formula & space group & case & method & remark & result & observed \\
\hline
HfV2O7 (hafnium pyrovanadate) & P2_1, No. 4 & - & r²SCAN & - & volumetric mass density 4.38 g cm⁻³; cohesive energy 6.45 eV per atom & - \\
Ba2TiO4 & I4/mmm & - & r2SCAN+rVV10 & - & formation energy -3.4 eV per atom & Ba2TiO4 (P21/c): formation enthalpy -2243 kJ/mol \\
SrBON & P2_1/c, No. 14 & - & r2SCAN+U, at the ground state's structure & - & Ce(III) 5d level depth below EC (est.) 0.84 eV & - \\
Nd3Sc2Ga3O12 garnet & - & - & HSE06 & 4f levels left out & calculated electronic band gap 5.0 eV & - \\
FePd12Pt3 & Im-3m, No. 229 & - & r²SCAN & - & V/N 15 Å³ per atom & - \\
Sr2Eu2Te3 & R-3m, No. 166 & - & r2SCAN+rVV10 & - & formation energy -1.7 eV per atom & - \\
Cs2Sr2Te3 & R-3m & - & vdW-DF-cx & - & magnetic moment 0.0 μB/atom & - \\
Li4RhH4 & I4/m & - & r²SCAN & - & formation energy -0.5 eV per atom & - \\
YTaN2 & P6_3/mmc, No. 194 & - & r²SCAN & - & volumetric mass density 10.26 g cm⁻³; energy relative to the most stable decomposition products 24 meV per atom; cohesive energy 7.05 eV per atom; DOS at the Fermi level 0.02 per eV per atom & - \\
Mo5N8 & Cmcm & - & PBEsol & - & magnetic moment 0.0 μB/atom & - \\
Ba2Sn3O8 & C2/m & - & r²SCAN & - & ε∞ (r2SCAN) 3.53 & - \\
Ag2ZrSiO5 & Pnma, No. 62 & - & HSEsol & - & magnetic moment 0.0 μB/atom & - \\
YHfAu6 & P4mm & (111) surface & r²SCAN & - & specific surface energy 1.1 J m⁻² & - \\
CaAlSiN3 (CASN) & Cc, No. 9 & (010) surface & G0W0@r2SCAN, with the vacuum from r2SCAN & - & IP (G0W0, most stable surface) 6.19 eV; EA (G0W0, most stable surface) 0.57 eV & - \\
Ga2Te3 & Cc & - & HSE06 & - & calculated electronic band gap 1.4 eV & Ga2Te3 (defect zincblende, F-43m): band gap 1.35 eV \\
NaBi3O8 & Cmmm, No. 65 & - & HSE06 with spin-orbit coupling & - & Eg,dir − Eg (HSE06+SOC) 0.00 eV; Eg(HSE06) − Eg(HSE06+SOC) -0.05 eV & - \\